First-principles data

Rh2Y (space group Fd-3m) (-1.5% biaxial strain in the (001) plane) was studied in DFT (PBEsol), where its D_calc equals 9.603 g/cm3, its mean distance to the closest neighbouring atom equals 2.746 angstrom, its shortest Y nearest-neighbour distance equals 3.050 angstrom, its d_max from Y to its first coordination shell equals 3.212 angstrom and its strain component in the direction normal to (001) equals 1.722 %.

K2TeCl3I3 (space group R3m) was studied in DFT-LDA, where its electron effective mass m* equals 0.44 m₀.

In2Ge2O7 (space group Fd-3m) was studied in DFT (PBEsol), where its electron effective mass m* equals 0.19 m₀.

NbTaN2 (space group Imm2) was studied in MACE-MPA-0+D3(BJ) (machine-learned potential), where its G_H equals 163.4 GPa, its Hill-averaged Young's modulus equals 429.3 GPa, its Hill-averaged Poisson ratio equals 0.314, its longitudinal sound velocity v_l (polycrystalline) equals 7.185 km/s, its aggregate shear-wave velocity V_S equals 3.741 km/s and its Debye characteristic temperature from elastic data equals 564.9 K.

fluorite-type LuH2 (space group Fm-3m) (+1.5% biaxial strain in the (110) plane) was studied in r2SCAN meta-GGA, where its cell volume per atom equals 11 Å³/atom. Measurements on unstrained LuH2 (Fm-3m) find a volume of 10.62 Å³/atom (diffraction).

Pb2ZrSnO6 (space group Pmm2) was studied in r2SCAN meta-GGA (remark: doubtful: it includes the strain energy of another functional's geometry), where its formation enthalpy equals -2.2 eV/atom.

Y2Mo2O7 (space group Fd-3m) was studied in WC, where its mean density of states in a window of roughly ±0.4 eV centred on E_F equals 0.301 states/eV per atom, its DOS spin polarization near E_F equals 75.72 % and its largest local magnetic moment (spin contribution) equals 1.331 μB.

Within r2SCAN meta-GGA, SnRb2BrClI4 (space group I4mm) is found to have a cell volume per atom of 41 Å³/atom.

sodium tetrafluoroantimonate (NaSbF4) (space group R-3m) was studied in HSE06@PBE, where its calculated energy gap equals 5.0 eV.

Within RPBE, Zn3Mg5O8 (space group R3m) (-2.25% biaxial strain in the (0001) plane) is found to have a calculated energy gap of 2.6 eV.

Within GFN1-xTB (tight binding), AlGa3In2N6 (space group Pm) (+0.75% biaxial strain in the (001) plane) is found to have a strain energy of 0.853 meV per atom and an average in-plane stress (tensile positive) of 1.265 GPa.

Bi2Te2S (space group R-3m) (+3.6% biaxial strain in the (0001) plane, other dimensions held) was studied in PBEsol+D3(BJ), where its strain energy equals 25.89 meV per atom and its average in-plane stress (tensile positive) equals 3.623 GPa.

ZnMgTe2 (space group P3m1) was studied in PET-OMAD-S (machine-learned potential), where its lowest ω_opt(Γ) (< 0 if imaginary) equals 36.70 cm⁻¹.

rutile MgF2 (space group P42/mnm) (on the lattice of FeF2) was studied in MACE-MPA-0 (machine-learned potential), where its bulk elastic modulus equals 50 GPa. Measurements on unstrained MgF2 (P42/mnm) find a bulk modulus of 99.1 GPa.

Co2AgAl2 (space group R-3m) was studied in EAM (force field) (remark: doubtful: it relaxed to a cell whose proportions differ from the given one's by over 8%), where its G_H equals 40.70 GPa, its Hill-averaged Young's modulus equals 109.3 GPa, its single-crystal elastic constant C11 equals 195.0 GPa, its single-crystal elastic constant C12 equals 95.73 GPa, its single-crystal elastic constant C13 equals 77.75 GPa and its single-crystal elastic constant C33 equals 157.1 GPa.

gamma-lithium arsenate was studied in DFT (PBE), where its D_calc equals 2.984 g/cm3, its mean distance to the closest neighbouring atom equals 1.813 angstrom, its cell length a equals 10.89 angstrom, its lattice constant b equals 6.343 angstrom, its c-axis lattice parameter equals 5.146 angstrom and its avg. NN distance at the As site (4 neighbors) equals 1.725 angstrom. Measurements on Li3AsO4 (Pnma) find a density of 3.07 g/cm³ (orthorhombic) and a = 10.76 Å (X-ray powder diffraction, on the paper's own axes).

Within DFT (PBEsol), Nb3Hf2N5 (space group R-3m) (on the lattice of Hf2Zr3N5) (remark: doubtful) is found to have a mean density of states in a window of roughly ±0.2 eV centred on E_F of 0.421 states/eV per atom.

Within EAM (force field), Al3Co (space group Pm-3m) (+2.4% uniaxial strain along [111]) (remark: without LO-TO splitting) is found to have a highest-frequency Γ mode without LO–TO splitting of 386 cm⁻¹.

SnTiN2 (space group R-3m) (at 15 GPa) was studied in DFT (PBE), where its average Fermi velocity equals 2.717 10⁵ m/s.

Within rigid-ion Morse (force field), scandium oxide (Sc2O3) (space group C2/m) is found to have a cell volume per atom of 12 Å³/atom. As measured, Sc2O3 (Ia-3) has a volume of 11.80 Å³/atom (diffraction).

rock-salt germanium carbide (space group Fm-3m) (+3% biaxial strain in the (001) plane, other dimensions held) was studied in DFT-LDA (remark: without LO-TO splitting), where its highest-frequency Γ mode without LO–TO splitting equals 252 cm⁻¹.

Co2Pt3Si10 (space group I4/mmm) (+1.2% biaxial strain in the (001) plane) was studied in SevenNet-l3i5 (machine-learned potential), where its strain energy equals 1.388 meV per atom and its average in-plane stress (tensile positive) equals 1.244 GPa.

cadmium indium selenide (CdIn2Se4) (space group Aem2) was studied in DFT (PBEsol), where its electron effective mass m* equals 0.09 m₀. Experiment gives CdIn2Se4 (phase not stated) an electron mass of 0.15 m_e.

boron subphosphide (B6P) (space group R-3m) (-1% biaxial strain in the (10-10) plane) was studied in CHGNet 0.3.0 (machine-learned potential), where its cell volume per atom equals 9 Å³/atom.

NiPtFe2 (space group P3m1) was studied in DFT (PBE), where its cell volume per atom equals 13 Å³/atom.

Within DFT-LDA, orthorhombic nickel germanide (space group Pnma) (+3% shear strain between [001] and [100]) is found to have a calculated energy gap of 0.0 eV.

hafnium monosilicide (HfSi) (space group Cmmm) (started as Amm2) was studied in DFT (PBEsol) (remark: doubtful: it includes the strain energy of another functional's geometry), where its E − E(Cmmm) equals 0.11 meV per atom.

Within DFT (PBEsol), Hf3Si3N8 (space group P-6) is found to have an electron effective mass m* of 0.42 m₀.

Within Stillinger-Weber (force field), Cd3Zn3TeS2Se3 (space group P31m) is found to have a G_H of 33.95 GPa, a Hill-averaged Young's modulus of 86.70 GPa, a single-crystal elastic constant C11 of 112.6 GPa, a single-crystal elastic constant C12 of 43.23 GPa, a single-crystal elastic constant C13 of 38.34 GPa and a single-crystal elastic constant C33 of 117.8 GPa.

Within vdW-DF, NaAuTe (space group P63/mmc) (+1% uniaxial strain along [0001]) is found to have a lowest ω_opt(Γ) (< 0 if imaginary) of -41.76 cm⁻¹.

In2CdSiO6 (space group P4/mmm) (at 4 GPa) was studied in DFT (PBE), where its mean density of states in a window of roughly ±0.2 eV centred on E_F equals 0.203 states/eV per atom.

calcium fluoride (CaF2) (space group Fm-3m) was studied in GW (G₀W₀@PBE), where its calculated E_g^dir equals 11.02 eV. In experiments on it, the smallest direct gap is 12.1 eV (far-UV reflectance).